In the lab, Ta2O5 (phase not stated) shows a formation enthalpy of -486 kcal/mol (298 K).
Task: estimate the r2SCAN meta-GGA result for Ta2O5 (space group Pmmn).
Answer: formation energy -3.08 eV per atom

Q: What does G0W0@r2SCAN, with the vacuum from r2SCAN give for the (110) surface of MgAl2GeN4 (space group I-42m) (remark: from the mean of two faces 0.8 eV apart)?
A: The electron affinity χ of the lowest-energy surface from G_0W_0 is 1.99 eV and the IP (G0W0, most stable surface) is 7.37 eV.

Task: estimate the r2SCAN meta-GGA result for the (0001) surface of Li5Cu2Ge2 (space group P-3m1) (remark: on (0001), O next to Li, H to Ge and Li).
Answer: activation barrier Ea for H2O(ads) dissociation calculated with the r2SCAN functional 0.76 eV, r²SCAN barrier height Eb for dissociative chemisorption of gaseous H2O 0.18 eV and r2SCAN transition-state energy for H2O dissociation 0.176 eV

Q: What does r2SCAN meta-GGA give for N in an interstitial position in ScNiGa2 (space group Cmcm)?
A: The binding energy of a single interstitial N atom is -0.10 eV, the relaxation volume of one N interstitial is 8.9 Å³ and the change in total magnetic moment of the cell on adding one N atom is 0.00 Bohr magnetons.

Q: What does r2SCAN, against HSE06's band edges give for Na in an interstitial position in magnesium orthogermanate (Mg2GeO4) (space group Fd-3m)?
A: The donor transition level below the conduction band minimum is 1.00 eV and the ionization energy of the deepest defect level, measured from the nearer band edge is 1.00 eV.

Task: estimate the r2SCAN meta-GGA result for the (110) surface of Dy3CoO6 (space group Cmc21) (remark: 4f levels left out).
Answer: CBM depth below vacuum (semi-local functional) 3.69 eV and ionization energy (IE) calculated with a semilocal XC functional 4.63 eV

Q: What does r2SCAN meta-GGA give for FeCoSi (space group Pnma)?
A: The maximum atomic magnetic moment μ_max is 2.61 Bohr magnetons, the Js is 1.21 T, the spin polarization ratio at the Fermi energy (absolute value) is 46 % and the magnetic energy difference ΔE = E_other − EFM (lowest-energy other order) is 41 meV per magnetic atom.

Q: What does PBEsol's harmonic phonons give for wolframite InTaO4 (space group P2/c)?
A: The ΔEg(ZPR) at fixed lattice constants is -426 meV and the phonon-induced band gap shift at room temperature excluding thermal expansion is -531 meV.

Q: What does r2SCAN meta-GGA give for calcium tantalum oxynitride (CaTaO2N) (space group Pmc21)?
A: The ρ is 7.23 g/cc, the energy relative to competing phases is 1 meV per atom and the cohesive energy of the solid is 6.77 eV per atom.

Experimentally, Cr (Im-3m) has a work function of 4.4 eV (photoelectric).
Q: What does r2SCAN meta-GGA give for the (411) surface of Cr (space group Im-3m)?
A: The workfunction is 3.69 eV.

Q: What does r2SCAN meta-GGA give for Ca4Mg3 (space group I4/mmm)?
A: The formation energy is -0.07 eV per atom.

Task: estimate the r2SCAN meta-GGA result for GdCu5Al7 (space group Imm2).
Answer: square root of the Fermi-surface average of v_F² 6.39 10⁵ m/s, ωp (E ∥ a) 4.72 eV, plasma frequency along the b axis 3.92 eV and intraband plasma frequency for c-axis polarisation 3.54 eV

Q: What does r2SCAN+rVV10 give for HfSe (space group P-6m2)?
A: The shear modulus is 86 GPa and the modulus of elasticity in tension is 214 GPa.

Task: estimate the r2SCAN meta-GGA result for the (10-13) surface of ZrBeB (space group P63/mmc).
Answer: workfunction 3.67 eV

Experimentally, Sr3Rh8B6 (Fmmm) has a band gap of 0 eV (a metal, no gap).
Task: estimate the r2SCAN meta-GGA result for Sr3Rh8B6 (space group Fmmm).
Answer: calculated band-gap energy 0.00 eV

Q: What does HSE06 hybrid DFT give for Lu3B5O12 (space group Pmna)?
A: The formation energy is -3.04 eV per atom.

Task: estimate the r2SCAN meta-GGA result for BaBi2O4 (space group C2/m).
Answer: K0 19 GPa

Task: estimate the r2SCAN meta-GGA result for the (001) surface of LaRu2Si2N (space group I4/mmm).
Answer: specific surface energy 1.49 J/m²

Q: What does RPA, on RPBE's structures give for the (010) surface of molybdenum boron carbide (Mo2BC) (space group Cmcm) (sites: 1)?
A: The adsorption energy of CO in the random phase approximation is -1.06 eV.

Task: estimate the DFT (PBEsol) result for MnGa2 (space group P4/mmm).
Answer: net magnetization 0.00 μB per atom

Q: What does r2SCAN meta-GGA give for YScO2(O2) (space group Cm)?
A: The ε_STH − ε_VBM is 1.85 eV and the self-trapped hole (STH) binding energy is 0.685 eV.

Q: What does HSE06 hybrid DFT give for CrGeO4 (space group I41md)?
A: The volume per atom is 9.3 Å^3/atom.

Task: estimate the r2SCAN meta-GGA result for dilute-limit Mn incorporation in dichromium boride (Cr2B) (space group I4/mcm).
Answer: enthalpy of solution of Mn -0.03 eV, enthalpy of solution of Mn at saturation 0.06 eV and Mn solute misfit volume ΔV 0.6 Å³

Task: estimate the r2SCAN meta-GGA result for the (001) surface of Ti4CO5 (space group C2/m).
Answer: specific surface energy 0.86 J/m²

Task: estimate the optB86b-vdW result for the (0001) surface of SbAs (space group R3m).
Answer: specific surface energy 0.36 J/m²

Task: estimate the r2SCAN meta-GGA result for Ru4Rh5 (space group R-3m).
Answer: volume per atom 13.6 Å^3/atom

Q: What does r2SCAN+rVV10 give for Cu3InTe4 (space group P-4m2)?
A: The ρ is 6.26 g/cc, the energy relative to competing phases is 36 meV per atom, the cohesive energy of the solid is 3.30 eV per atom and the electronic density of states at the Fermi level N(EF) is 0.44 per eV per atom.

Task: estimate the r2SCAN+rVV10 result for DyBr2Cl (space group C2/m).
Answer: formation energy -2.31 eV per atom

Task: estimate the r2SCAN+rVV10 result for the (010) surface of MgIn2GeN4 (space group Pc).
Answer: ionization energy (IE) calculated with a semilocal XC functional 5.37 eV and CBM depth below vacuum (semi-local functional) 3.86 eV

Task: estimate the r2SCAN+U result for Sr15Cu8SnO24 (space group P1).
Answer: shear modulus 55 GPa and modulus of elasticity in tension 141 GPa

Task: estimate the r2SCAN meta-GGA result for the (1-10) surface of AgBi4Cu3W8O32 (space group P-1).
Answer: specific surface energy 0.54 J/m²

Task: estimate the r2SCAN+rVV10 result for interstitial F in Zn4Te3Se (space group P-43m).
Answer: relaxation volume of one F interstitial 1.3 Å³ and change in total magnetic moment of the cell on adding one F atom 0.00 Bohr magnetons